trigonal Mg₆S₂SeTe₃ (P3m1) by PBEsol -> harmonic mean of the directional hole effective masses 0.501 m₀
Rb2TeSeS4 (P1), +1.2% uniaxial strain along [001] by r2SCAN+D3(BJ)-ATM -> strain energy per atom 0.183 meV/atom, uniaxial normal stress (compression negative) 0.169 GPa
orthorhombic ZrTa₄Mo (Amm2), (010) in-plane biaxial strain of +1.5% by EAM (force field) -> strain energy per atom 5.546 meV/atom, average of the two in-plane principal stresses (tension taken as positive) 3.272 GPa
Na3CaYS4 (P-43m) by PBEsol -> bulk modulus K 42 GPa
triclinic C₁₆H₈F₆O₆S₂ (P1̄), at 0.5 GPa by HSE06+D3 -> calculated VBM–CBM gap 2.68 eV
orthorhombic MgTiZnGa (Pmmm) by PET-OMat-S (machine-learned potential) -> bulk modulus K 83 GPa
Ti3Ni4 (R-3), at 3 GPa by MEAM (force field) -> mean atomic volume 12.9 Å3/atom [experimental value: Ti3Ni4 (R-3) at ambient pressure: volume = 13.23 Å³/atom (diffraction)]
trigonal CdZn₂Se₂Te (P3m1) by r2SCAN0 -> calculated lowest direct bandgap 1.718 eV
tetragonal Fe₅Ga₂Si (I4/mmm), (001) in-plane biaxial strain of +0.75% by r2SCAN -> electronic density of states near the Fermi level (within about 0.2 eV) 0.963 states/eV per atom, spin polarization ratio near the Fermi energy -51.20 %, highest spin magnetic moment among all atomic sites 2.564 μB
orthorhombic MgVO₃ (Cmcm), (010)-plane biaxial strain: -3%, cell clamped out of plane by HSE06 -> E_onset (α = 10 μm⁻¹) 4.331 eV, spectral reflectance at 589 nm 8.146 %, refractive index at 589 nm 1.799, extinction coefficient k at 589 nm 0.000, refractive index at 193 nm 2.101, extinction coefficient k at 193 nm 0.003
monoclinic Cu₃AgZn₂Si₂Te₈ (C2) by r2SCAN -> unit cell dimension a 8.517 Å, length of lattice vector b 12.06 Å, cell parameter along the c axis 8.530 Å, ρ 5.707 g/cc, mean nearest-neighbour (NN) spacing 2.577 Å, β angle of the conventional unit cell 90.02 deg
monoclinic zinc metavanadate (ZnV₂O₆) (C2/m), lattice fixed to that of CdV₂O₆ by PBEsol -> mean nearest-neighbour (NN) spacing 1.767 Å, ⟨d_NN⟩ (Zn site, 6-fold coordination) 2.159 Å
monoclinic Ga₂Al₄P₃As₃ (Cm) by PBE0 -> calculated lowest direct bandgap 2.826 eV
cubic CoNi₇ (Fm3̄m), (001) in-plane biaxial strain of -0.5% by PBEsol -> calculated VBM–CBM gap 0.00 eV
tetragonal NbMoCo₆ (P4/mmm) by LDA+SOC -> net magnetization 0.38 μ_B/atom
trigonal SnW₂S₈ (P3̄m1) by SOGGA -> electronic density of states near the Fermi level (within about 0.4 eV) 0.489 states/eV per atom
rhombohedral Rb₂InBiCl₆ (R3) by r2SCAN -> harmonic mean of the directional hole effective masses 0.349 m₀
tetragonal ordered Sn₀.₂Ge₀.₈Se₀.₆Te₀.₄ (I4mm) by r2SCAN -> harmonic mean of the directional hole effective masses 0.126 m₀
rhombohedral Cu₃NbS₃Se (R3m) by PBEsol+DMFT -> largest persistent d-electron local moment in the paramagnet 0.000 μB, max. instantaneous d moment 1.674 μB
rhombohedral B₂Al₅P₇ (R3m), at 4 GPa by HSE06 -> calculated VBM–CBM gap 1.68 eV
rhombohedral Pb₅Cd₂Se₂Te₅ (R3m) by TPSSh -> calculated VBM–CBM gap 0.74 eV
hexagonal Hf₃Ti₃CoSeS (P6̄), (0001) in-plane biaxial strain of -0.8% by PBEsol+DMFT -> largest persistent d-electron local moment in the paramagnet 0.137 μB, max. instantaneous d moment 1.614 μB, QP mass enhancement 1.141
trigonal ordered In₂.₅Al₀.₅N₂P (P3m1), +2% strain applied along the [112̄0] axis by HSE06 -> electronic density of states near the Fermi level (within about 0.4 eV) 0.054 states/eV per atom
monoclinic C₇H₆As₂ (P2₁) by GW (G0W0@PBEsol) -> calculated VBM–CBM gap 3.43 eV